CuCrO2 [R-3m, No. 166] | AM05 (remark: without LO-TO splitting) | top zone-centre optical mode 682 cm-1 [experimental value: highest zone-centre phonon = 703 cm⁻¹ (3-layer polytype, powder, Raman)]
hexagonal WC [P-6m2, No. 187] | rev-vdW-DF2 | cell parameter a 2.913 Å | length of lattice vector c 2.842 Å [experimental value: a = 2.9, c = 2.83 Å (hexagonal)]